First-principles data

AlB2P2Sb (space group P3m1)
functional: DFT (PBEsol)
computed electronic band gap: 0.26 eV

GaLi3K2O4 (space group P2_1/c), -1.6% biaxial strain in the (001) plane
functional: DFT (PBE)
computed electronic band gap: 3.57 eV

tetradymite-type Bi2SeTe2 (space group R-3m)
functional: HSE06 hybrid DFT
computed electronic band gap: 0.51 eV
expt.: band gap = 0.3 eV (kawazulite, rhombohedral tetradymite-type, single crystal, 295 K, infrared reflectance with Kramers-Kronig analysis)

ZrTiSr2O6 (space group P4/mmm), on the lattice of Ca2TiZrO6
functional: DFT (PBEsol)
computed electronic band gap: 2.44 eV

AlInSb2 (space group Amm2)
functional: PBE+D3
computed electronic band gap: 0.00 eV

AlLuO3 (space group R3m), -3% biaxial strain in the (0001) plane, other dimensions held
functional: PBE0@PBE
computed electronic band gap: 6.70 eV

ZnMnO2 (space group Pm), on the lattice of CoZnO2
functional: DFT (PBE)
computed electronic band gap: 0.00 eV

SnPb6AlZr10 (space group P-31m)
functional: DFT-LDA
computed electronic band gap: 0.00 eV

CsRbAu2 (space group Fm-3m)
functional: DFT (PBEsol)
computed electronic band gap: 0.72 eV

Ti2Y2O5Se2 (space group I4/mmm), at 4 GPa
functional: HSE06 hybrid DFT
computed electronic band gap: 1.20 eV

CdMg3O4 (space group Pm-3m), at 4.5 GPa
functional: HSE06@PBE
computed electronic band gap: 2.78 eV

1T-ZrSe2 (space group P-3m1), on the lattice of SnSe2
functional: MS2
computed electronic band gap: 0.40 eV
expt.: unstrained ZrSe2 (P-3m1): optical gap = 1.2 eV (nominal composition, actually Se-deficient, optical measurements)